First-principles data

## ScH2 in Fm-3m, on the lattice of LuH2
DFT-PBEsol results
density of states N(E) averaged over approximately E_F ± 0.2 eV: 0.273 states/eV per atom
avg. Fermi velocity v_F: 5.053 10⁵ m/s

## face-centered cubic iridium
AM05 results
density of states N(E) averaged over approximately E_F ± 0.2 eV: 0.890 states/eV per atom
avg. Fermi velocity v_F: 8.080 10⁵ m/s
polarization-averaged intraband plasma energy: 10.70 eV
direction-averaged ρλ: 3.700 10⁻¹⁶ Ω m²
observed: Ir (Fm-3m): product of resistivity and mean free path 3.8 10⁻¹⁶ Ω m² (film, 295 K, by Fuchs' model, Fuchs-Sondheimer fit of resistivity against thickness)

## kotulskite (palladium monotelluride), under uniaxial strain of -3.6% in the [0001] direction, other dimensions fixed
optB88-vdW results
density of states N(E) averaged over approximately E_F ± 0.2 eV: 0.527 states/eV per atom
avg. Fermi velocity v_F: 5.741 10⁵ m/s
total energy per atom referenced to zero strain: 13.33 meV atom⁻¹
uniaxial tensile stress (negative in compression): -5.472 GPa

## fcc Ca in Fm-3m
DFT-PBEsol results
density of states N(E) averaged over approximately E_F ± 0.2 eV: 1.286 states/eV per atom
avg. Fermi velocity v_F: 3.621 10⁵ m/s
polarization-averaged intraband plasma energy: 4.129 eV
direction-averaged ρλ: 11.72 10⁻¹⁶ Ω m²

## Ti2ZrC3 in P-3m1
DFT (r2SCAN) results
density of states N(E) averaged over approximately E_F ± 0.2 eV: 0.133 states/eV per atom
polarization-averaged intraband plasma energy: 3.658 eV
ħω_p,ab: 3.604 eV
Drude ħω_p (c-axis component): 3.765 eV
direction-averaged ρλ: 25.14 10⁻¹⁶ Ω m²
in-plane ρλ product: 26.30 10⁻¹⁶ Ω m²

## AlP3N4 in P-43m
MS2 results
density of states N(E) averaged over approximately E_F ± 0.2 eV: 0.304 states/eV per atom

## niobium dicarbide in P6/mmm
r2SCAN+D3(BJ) results
density of states N(E) averaged over approximately E_F ± 0.2 eV: 0.433 states/eV per atom
avg. Fermi velocity v_F: 8.493 10⁵ m/s

## Mo2WNb in Cmmm
DFT (LDA) results
density of states N(E) averaged over approximately E_F ± 0.2 eV: 0.451 states/eV per atom
avg. Fermi velocity v_F: 7.268 10⁵ m/s
polarization-averaged intraband plasma energy: 7.342 eV
direction-averaged ρλ: 8.347 10⁻¹⁶ Ω m²

## MoVTaP3 in P3m1, constrained to the TaNbMoP3 lattice
DFT (r2SCAN) results
density of states N(E) averaged over approximately E_F ± 0.2 eV: 0.435 states/eV per atom
polarization-averaged intraband plasma energy: 3.086 eV
ħω_p,ab: 3.197 eV
Drude ħω_p (c-axis component): 2.851 eV
direction-averaged ρλ: 19.47 10⁻¹⁶ Ω m²
in-plane ρλ product: 17.08 10⁻¹⁶ Ω m²

## rutile iridium oxide, 4.5 GPa
DFT (r2SCAN) results
density of states N(E) averaged over approximately E_F ± 0.2 eV: 0.461 states/eV per atom
polarization-averaged intraband plasma energy: 3.980 eV
ħω_p,ab: 4.312 eV
Drude ħω_p (c-axis component): 3.213 eV
direction-averaged ρλ: 11.83 10⁻¹⁶ Ω m²
in-plane ρλ product: 10.49 10⁻¹⁶ Ω m²

## AuCu3-type In3Y
WC results
density of states N(E) averaged over approximately E_F ± 0.2 eV: 0.441 states/eV per atom
avg. Fermi velocity v_F: 7.295 10⁵ m/s

## B2 YAu in Pm-3m
DFT (r2SCAN) results
density of states N(E) averaged over approximately E_F ± 0.2 eV: 0.531 states/eV per atom
avg. Fermi velocity v_F: 6.763 10⁵ m/s
polarization-averaged intraband plasma energy: 5.517 eV
direction-averaged ρλ: 12.26 10⁻¹⁶ Ω m²

## CsCl-type ZnY
vdW-DF results
density of states N(E) averaged over approximately E_F ± 0.2 eV: 1.148 states/eV per atom
avg. Fermi velocity v_F: 3.044 10⁵ m/s

## W3Nb in Pm-3m
DFT (LDA) results
density of states N(E) averaged over approximately E_F ± 0.2 eV: 1.421 states/eV per atom
avg. Fermi velocity v_F: 3.545 10⁵ m/s

## palladium sulfide in P6_3/mmc, constrained to the NiS lattice
DFT-PBE results
density of states N(E) averaged over approximately E_F ± 0.2 eV: 0.391 states/eV per atom
avg. Fermi velocity v_F: 4.520 10⁵ m/s

## strontium diboride in P6/mmm
PW91 results
density of states N(E) averaged over approximately E_F ± 0.2 eV: 0.491 states/eV per atom
avg. Fermi velocity v_F: 3.929 10⁵ m/s